DFT results

When TiSiO₄ in No. 216 (at a pressure of 1.5 GPa) is calculated with PBE, the electron band mass is 3.59 m₀.

We ran LDA on CsGaO2 in Fd-3m (at 15 GPa) and found that its volume is 16.9 A^3/atom.

When Co₄HfAl₃ in No. 229 is calculated with PET-OMat-S (machine-learned potential), the volume is 12.7 A^3/atom.

When a two-dimensional structure of TiBr₃ (biaxial strain ε_∥ = -1.5%) is calculated with MS2 (remark: doubtful: the run may have ended in a false, metastable or unconverged electronic or spin state), the work function is 5.07 eV.

We ran rev-vdW-DF2 on Ag₃Zn in No. 221 (lattice fixed to that of Pt₃Zn) (remark: without LO-TO splitting) and found that its ω_max(Γ) is 219 1/cm.

When Na2Cu4S3 in C2/m is calculated with PBEsol, the volume is 16.0 A^3/atom. In experiments on Na2Cu4S3 (C2/m), the volume is 16.50 Å³/atom (diffraction).

When CoNi₂Si₆ in No. 164 ((0001) in-plane biaxial strain of -1.5%) is calculated with GFN1-xTB (tight binding), the ΔE vs. the undeformed cell is 4.063 meV per atom and the mean in-plane normal stress in the tension-positive convention is -2.832 GPa.

We ran PET-OMAD-S (machine-learned potential) on MgTlH₃ in No. 221 (ε_biax = +3% in the (110) plane, all other strains zero) and found that its ΔE vs. the undeformed cell is 6.403 meV per atom and its mean in-plane normal stress in the tension-positive convention is 2.580 GPa.

We ran LDA on GeP2Se4 in I-4m2 and found that its volume is 20.3 A^3/atom.

We ran PBE on Ta₃C₂ in No. 160 and found that its E_form is -0.56 eV/atom.

We ran PW91 on ordered Cd₀.₅Zn₀.₅Se in No. 160 ((0001) in-plane biaxial strain of +4.5%) and found that its ΔE vs. the undeformed cell is 27.95 meV per atom and its mean in-plane normal stress in the tension-positive convention is 3.530 GPa.

We ran PET-MAD-S 1.6 (machine-learned potential) on Ta₂W₃CN₄ in No. 8 and found that its volume is 10.5 A^3/atom.

When KYSn₂O₆ in No. 123 is calculated with PBEsol, the unit-cell parameter a is 4.011 Å, the c is 8.105 Å, the density is 5.877 g/cc and the mean nearest-neighbour distance is 2.169 Å.

When Ca2SbTaO6 in P4/mmm is calculated with PBE, the volume is 14.3 A^3/atom.

When ordered Sn₀.₂Si₀.₈C in No. 160 is calculated with PBE, the min. optical phonon freq. at Γ (imag. as negative) is 99.14 1/cm.

We ran PBEsol on LaScO3 in P63/mmc (+3% uniaxial strain along [0001]) and found that its ΔE vs. the undeformed cell is 5.528 meV per atom and its stress along the uniaxial loading direction (positive for tension) is 4.163 GPa.

We ran rev-vdW-DF2 on MnAuP in No. 189 (lattice fixed to that of MnNiP) and found that its electronic DOS in a window of about ±0.2 eV centered on the Fermi energy is 0.496 states/eV per atom, its near-E_F spin polarization is -62.15 % and its highest spin magnetic moment among all atomic sites is 1.379 Bohr magnetons.

We ran PET-OMAD-S (machine-learned potential) on NiAl in No. 198 and found that its min. optical phonon freq. at Γ (imag. as negative) is 159.9 1/cm.

We ran LDA on alpha-GaPO₄ (at a pressure of 16 GPa) and found that its unit-cell parameter a is 4.375 Å, its c is 10.52 Å, its density is 4.705 g/cc, its mean nearest-neighbour distance is 1.570 Å, its shortest O–neighbor distance in the first coordination shell is 1.526 Å and its first-shell O bond distance (max.) is 1.528 Å. Experimentally, GaPO4 (α-quartz homeotype, P3121) at ambient pressure has a = 4.901, c = 11.048 Å (single crystal, 298 K) and a density of 3.57 g/cm³ (single crystal, 298 K).

We ran SevenNet-l3i5 (machine-learned potential) on SnCd₃S₄ in No. 123 (remark: doubtful: it includes the strain energy of another functional's geometry) and found that its E_form is -0.47 eV/atom.

We ran LDA on B2 MnNi (remark: not the ground state) and found that its electronic DOS in a window of about ±0.4 eV centered on the Fermi energy is 1.047 states/eV per atom and its highest spin magnetic moment among all atomic sites is 2.774 Bohr magnetons.

When Bi2TiWO8 in C2 is calculated with PBE, the shortest W–neighbor distance in the first coordination shell is 1.846 Å and the first-shell W bond distance (max.) is 1.891 Å.

We ran Stillinger-Weber (force field) on HgZn₅Se₂Te₄ in No. 156 and found that its Voigt–Reuss–Hill shear modulus is 23.43 GPa, its VRH Young's modulus is 62.09 GPa, its C11 is 90.37 GPa, its C12 is 44.94 GPa, its C13 is 41.00 GPa and its C33 is 97.61 GPa.

We ran PET-MAD-S 1.6 (machine-learned potential) on ZrTaGe₂ in No. 47 and found that its volume is 17.9 A^3/atom.

We ran PBEsol on Tl₂SrPbI₆ in No. 12 ((001) in-plane biaxial strain of -4.5%) and found that its ΔE vs. the undeformed cell is 16.41 meV per atom and its mean in-plane normal stress in the tension-positive convention is -1.557 GPa.

When a sheet of AsI3 is calculated with PET-MAD-S 1.6 (machine-learned potential) (remark: without LO-TO splitting), the ω_max(Γ) is 199 1/cm.

When CrTaS₄ in No. 65 (uniaxial strain ε = +1.5% along [010]) is calculated with PBEsol, the electronic DOS in a window of about ±0.2 eV centered on the Fermi energy is 0.411 states/eV per atom, the near-E_F spin polarization is 43.48 %, the highest spin magnetic moment among all atomic sites is 2.419 Bohr magnetons, the ΔE vs. the undeformed cell is 2.247 meV per atom and the stress along the uniaxial loading direction (positive for tension) is 2.665 GPa.

When Zr3Ta3Ga4 in Amm2 is calculated with rev-vdW-DF2 (remark: doubtful: it includes the strain energy of another functional's geometry), the E_form is -0.37 eV/atom.

When YGaS₃ in No. 161 (at a pressure of 0.5 GPa) is calculated with PBEsol, the electron band mass is 0.49 m₀.

We ran PET-OMat-S (machine-learned potential) on NaGdO₂ in No. 141 (ε_biax = +3% in the (001) plane, all other strains zero) and found that its min. optical phonon freq. at Γ (imag. as negative) is 84.60 1/cm.

We ran r²SCAN on wurtzite GaN in No. 186 ((112̄0) in-plane biaxial strain of +3.6%) and found that its volume is 12.0 A^3/atom. Experimentally, unstrained GaN (P63mc) has a volume of 11.52 Å³/atom (diffraction).

When anatase HfO₂ in No. 141 is calculated with HSE06@PBE, the calculated direct band gap is 6.559 eV. In experiments on HfO2 (phase not stated), the smallest direct gap is 5.9 eV.